DFT results

r2SCANh run on GaAl6P4As3 (R3m), +2% biaxial strain in the (11-20) plane, other dimensions held finished: computed Eg (direct) = 2.348 eV
DFT (r2SCAN) run on N3Sc2Zr (No. 164) finished: mean atomic volume = 11.6 Å³/atom
MACE-MPA-0 (machine-learned potential) run on BaGe2NiSn (No. 107) finished: lowest zone-center optical phonon frequency (negative if imaginary) = 80.72 cm-1
HISS run on H5K2Ti (No. 123), on the lattice of K2CrH5 (remark: doubtful: the run may have ended in a false, metastable or unconverged electronic or spin state) finished: computed electronic band gap = 0.00 eV
PET-OMAD-S (machine-learned potential) run on B1 NZr, +1.5% uniaxial strain along [111] finished: mean atomic volume = 11.8 Å³/atom; vs experiment: unstrained NZr (Fm-3m): volume 11.99 Å³/atom (diffraction)
HISS run on MgCaZn3O5 (Imm2) finished: computed Eg (direct) = 4.032 eV, hole effective mass mh* harmonically averaged over directions = 2.071 m₀
PET-OMAD-S (machine-learned potential) run on BN3Ti4 (No. 221) finished: bulk modulus B0 = 245 GPa
DFT (r2SCAN) run on As2GaIn2P (No. 119) finished: hole effective mass mh* harmonically averaged over directions = 0.093 m₀
DFT (r2SCAN) run on ordered Cd0.75Zn0.25S (No. 121) finished: lowest zone-center optical phonon frequency (negative if imaginary) = 59.04 cm-1
DFT (PBEsol) run on MgYPdAu (F-43m) (remark: doubtful: two programs disagree under PBEsol) finished: electrical resistivity at 300 K = 20.2 μΩ·cm
MACE-MPA-0 (machine-learned potential) run on BeHg2ZnTe4 (R3m), +1.2% biaxial strain in the (10-10) plane (remark: without LO-TO splitting) finished: maximum zone-center phonon frequency (no LO-TO splitting) = 452 cm-1
DFT (PBEsol) run on Te (No. 152), at 1 GPa finished: bulk modulus B0 = 44 GPa; vs experiment: Te (P3121) at ambient pressure: bulk modulus 23 GPa (298 K, isothermal)
hybrid DFT (HSE06) run on Ca2CoO3 (No. 71) finished: Debye temperature (elastic) = 620.9 K
EAM (force field) run on fcc Cu, +2% uniaxial strain along [110] finished: elastic strain energy = 1.777 meV/atom, uniaxial stress (tension positive) = 2.338 GPa
hybrid DFT (HSE06) run on Sn3HfO8 (P-4m2), at 2.5 GPa finished: lowest zone-center optical phonon frequency (negative if imaginary) = 46.08 cm-1
optB86b-vdW run on MnSn (P213), on the lattice of MnGe finished: total magnetic moment per atom = 0.95 μB per atom
DFT (PBEsol) run on MgZr (No. 129) finished: basal-plane resistivity scaling figure of merit (ρ0λ) = 12.39 10⁻¹⁶ Ω m², bulk resistivity × MFP, c direction = 21.45 10⁻¹⁶ Ω m²
MACE-MPA-0 (machine-learned potential) run on AlN7Sc5Y (No. 160), -3% uniaxial strain along [1-100] finished: lowest zone-center optical phonon frequency (negative if imaginary) = 85.00 cm-1
DFT (r2SCAN) run on HfPtSSe5Sn (No. 1) (remark: doubtful) finished: hole effective mass mh* harmonically averaged over directions = 0.879 m₀
DFT (r2SCAN) run on Ag2AuC6Na3 (No. 12) finished: formation enthalpy = 0.25 eV per atom
DFT-LDA run on FISr (No. 129) finished: formation enthalpy = -3.19 eV per atom
DFT (r2SCAN) run on InKS (No. 11), +2% biaxial strain in the (001) plane finished: maximum first-shell In–neighbour separation r_max = 2.908 Å, strain perpendicular to the (001) plane = -1.269 %
HISS run on F6HgInMo (No. 149), on the lattice of MoZnInF6 finished: total magnetic moment per atom = 0.33 μB per atom
MACE-MPA-0 (machine-learned potential) run on ordered Cs2CdSe0.5S1.5 (No. 8) finished: mean atomic volume = 37.1 Å³/atom